Calculated properties

Task: estimate the SOGGA result for a (10-11) film of Ni2AuIn4 (about 7 Å thick (on the ordered crystal's own axes), with Bi for the outermost In).
Answer: electron work function 4.12 eV

Task: estimate the DFT-HSE06 result for a (001) film of ThC (roughly 8 Å in thickness, outermost Th sites occupied by Zr).
Answer: calculated VBM–CBM gap 0.00 eV

Q: What does DFT-HSE06 give for the RbLiZnO2(100) surface [C2/m, no. 12] (14.3 Å thick film)?
A: The E_vac − E_VBM is 3.70 eV.

Task: estimate the DFT-PBEsol result for Br substituting for O in 2H-YCuO2 [P63/mmc] (1 in 16).
Answer: substitutional energy 3.85 eV

Task: estimate the DFT-PBEsol result for Y3AuZn2 [P-3m1, no. 164].
Answer: wavenumber of the lowest-lying optical phonon at the Brillouin zone centre (negative if imaginary) 45.86 cm^-1

Task: estimate the r2SCAN+D3(BJ) result for the (10-10) surface of Y2SiSe [R-3m] (4.7 Å film).
Answer: electron work function 3.48 eV

Q: What does PET-OMat-S (machine-learned potential) give for a neutral Cr-on-W antisite (CrW) in CrTiWN3 [P3m1, no. 156] (24-atom supercell, referenced to the pure elements)?
A: The formation energy E_f is -0.16 eV.

Task: estimate the DFT-PBEsol result for the LaIrCoO6(11-20) surface [P312, no. 149] (7.6 Å thick film) (remark: doubtful).
Answer: electron work function 5.74 eV

Task: estimate the DFT-PBEsol result for a (110) film of Y5RuCu4 (roughly 7 Å in thickness, outermost Cu sites occupied by Ag).
Answer: mean NN distance 2.908 Å, out-of-plane distance between the outermost atoms 5.027 Å and nearest-neighbour separation between a substitutional atom and the host film 2.936 Å

Task: estimate the optPBE-vdW result for the Sr2ScNbO6(010) surface [P21/c, no. 14] (8.5 Å thick film).
Answer: electron affinity χ 3.10 eV

Q: What does MACE-MPA-0 (machine-learned potential) give for Sr2FeAuO6 [R-3, no. 148] (remark: not the ground state)?
A: The wavenumber of the lowest-lying optical phonon at the Brillouin zone centre (negative if imaginary) is 36.25 cm^-1.

Q: What does DFT-HSE06 give for the hexagonal close-packed Sn(0001) surface (10.7 Å thick film)?
A: The electron work function is 4.25 eV.
Experimentally, Sn (I41/amd) has a work function of 4.42 eV.

Task: estimate the r2SCAN+D3(BJ) result for a sheet of HfTe [P4/nmm, no. 129] (3 monolayers).
Answer: mean NN distance 2.936 Å, out-of-plane distance between the outermost atoms 18.89 Å and average layer-to-layer distance 7.250 Å

Task: estimate the DFT (LDA) result for a neutral Ga-site vacancy (VGa) (site 1 of 4) in Ga2AlAs3 [P3m1, no. 156] (cell size N_atoms = 36).
Answer: total magnetic moment per cell 1 μ_B and largest on-site spin moment 0.115 μ_B

Q: What does DFT-HSE06 give for Mo3Ru2Ni [P-6m2, no. 187]?
A: The calculated VBM–CBM gap is 0.00 eV.

Q: What does DFT-HSE06 give for B substituting for C (next to 3 Ti and 3 W) in Zr2WTi2C5 [R3m] (1 in 20)?
A: The substitutional energy is -0.19 eV.

Q: What does DFT-r2SCAN give for MgTi3O6 [R-3, no. 148] (remark: doubtful: the gap is so narrow that the bands may be inverted)?
A: The CBM effective mass is 1.50 m0.

Task: estimate the DFT-PBEsol result for a neutral Pt vacancy (next to 4 Co and 8 Cu) in Co3Pt2Cu3 [Pmmm] (32-atom cell).
Answer: average nearest-neighbor outward relaxation at the defect site -0.036 Å and maximum change in position of a host atom 0.066 Å

Q: What does DFT-r2SCAN give for the (10-10) surface of TiNb2C [P63/mmc] (13.3 Å film)?
A: The electron work function is 3.46 eV.

Task: estimate the r2SCAN+SOC result for Li substituting for Ga (LiGa) in Sr2RhGa [R3m, no. 160] (on 1 of 7 sublattice sites).
Answer: electronic density of states near the Fermi level (within about 0.4 eV) 0.661 states/eV per atom

Task: estimate the DFT-HSE06 result for Pb2CdS2Se [I4/mmm].
Answer: electronic density of states near the Fermi level (within about 0.4 eV) 0.018 states/eV per atom

Q: What does PBEsol+SOC give for U2Ir2Tl [P4/mbm]?
A: The magnetic moment per atom is 0.29 Bohr magnetons per atom.

Q: What does DFT-r2SCAN give for WB2 [R-3m, no. 166]?
A: The electronic density of states near the Fermi level (within about 0.2 eV) is 0.125 states/eV per atom.

Q: What does r2SCAN+rVV10 give for the (010) surface of VCoGe [Pnma] (3.6 Å film) (remark: doubtful: it includes the strain energy of another functional's geometry)?
A: The γ_surf is 2.37 J m-2.